Simulation summary

N4Sc3Ti (Pm-3m) by PBE -> a 4.443 angstrom
CsS2Sb (P2_1/c), substitutional chlorine on the sulfur site (ClS) (6-fold site), x_Cl = 12.5% by PBE -> a 8.181 angstrom, unit-cell edge length b 9.861 angstrom, unit-cell edge length c 7.400 angstrom, doped-site bond distance d_avg, averaged over the 2 nearest neighbours 3.195 angstrom, ΔV/V (per-atom volumes) 3.319 %
CaO6Sc2Sn (R3), substitutional zirconium on the scandium site (ZrSc) (site 1 of 2), 1/8 substitution by PBE -> a 5.537 angstrom, unit-cell edge length c 14.65 angstrom, doped-site bond distance d_avg, averaged over the 6 nearest neighbours 2.134 angstrom, ΔV/V (per-atom volumes) 1.172 %
MoS8SnW2 (P3m1) by PBE+D3(BJ) -> a 3.257 angstrom, unit-cell edge length c 24.04 angstrom
C2HgTi2 (P4mm) by PBE -> a 4.009 angstrom, unit-cell edge length c 5.352 angstrom
clausthalite (lead selenide), substitutional arsenic on the selenium site (AsSe), 1/16 substitution by PBE -> a 6.203 angstrom, doped-site bond distance d_avg, averaged over the 6 nearest neighbours 3.038 angstrom, ΔV/V (per-atom volumes) -0.736 %
DyFe2Ge2 (I4/mmm) by PBE -> a 4.001 angstrom, unit-cell edge length c 10.14 angstrom, theoretical density 8.582 g/cc, average nearest-neighbor distance 2.501 angstrom, closest atom–atom distance 2.347 angstrom [observed: a = 3.957, c = 10.449 Å (diffraction)]
CHfN2Zr2 (I4mm), substitutional titanium on the hafnium site (TiHf), 1/5 substitution by PBE -> a 3.249 angstrom, unit-cell edge length c 13.85 angstrom, doped-site bond distance d_avg, averaged over the 6 nearest neighbours 2.284 angstrom, ΔV/V (per-atom volumes) -0.878 %
Fe2P-type barium iodide, substitutional tellurium on the iodine site (TeI) (11-fold site), x_Te = 8.33% by PBEsol -> a 9.133 angstrom, unit-cell edge length c 5.011 angstrom, doped-site bond distance d_avg, averaged over the 11 nearest neighbours 3.931 angstrom, ΔV/V (per-atom volumes) -0.304 %
lithium cyanamide (I4/mmm), substitutional sulfur on the nitrogen site (SN), 1/18 substitution by PBE -> a 3.764 angstrom, unit-cell edge length c 8.786 angstrom, average nearest-neighbor distance at the doped site 1.628 angstrom, ΔV/V (per-atom volumes) 4.098 %
RbLuOS (R3m) by PBE -> a 3.683 angstrom, unit-cell edge length c 21.59 angstrom, theoretical density 6.059 g/cc, average nearest-neighbor distance 2.615 angstrom, closest atom–atom distance 2.343 angstrom
alpha-manganese sulfate by r²SCAN -> a 5.280 angstrom, unit-cell edge length b 8.050 angstrom, theoretical density 3.480 g/cc, average nearest-neighbor distance 1.577 angstrom, mean S–neighbor distance (4 nearest neighbors) 1.477 angstrom [observed: a = 5.267, b = 8.046, c = 6.848 Å (diffraction, on the paper's own axes), density = 3.46 g/cm³ (α, X-ray density, from lattice constants)]
HfZrTi2O8 (Cmm2), V substituting for Ti (site 1 of 2), 12.5% V by r²SCAN -> a 6.657 angstrom, unit-cell edge length b 6.682 angstrom, unit-cell edge length c 6.206 angstrom, doped-site bond distance d_avg, averaged over the 6 nearest neighbours 1.957 angstrom, ΔV/V (per-atom volumes) -0.310 %
AsGaInP (P3m1), substitutional silicon on the gallium site (SiGa) (next to 4 As), 1/9 substitution by PBEsol -> a 4.073 angstrom, unit-cell edge length c 20.10 angstrom, doped-site bond distance d_avg, averaged over the 4 nearest neighbours 2.413 angstrom, ΔV/V (per-atom volumes) 0.180 %
As3Ga2In (Cm), substitutional tin on the gallium site (SnGa) (site 1 of 2), 12.5% tin-substituted, +0.8% equibiaxial strain in (10-10) ∥ cubic {211} by PBEsol -> a 7.205 angstrom, unit-cell edge length b 4.137 angstrom, unit-cell edge length c 10.17 angstrom, doped-site bond distance d_avg, averaged over the 4 nearest neighbours 2.651 angstrom, ΔV/V (per-atom volumes) 2.023 %
Cu6Ni (C2/m) by PBE -> a 8.450 angstrom, unit-cell edge length b 2.557 angstrom, unit-cell edge length c 7.625 angstrom, theoretical density 8.912 g/cc, average nearest-neighbor distance 2.529 angstrom, β (conventional cell) 95.60 degrees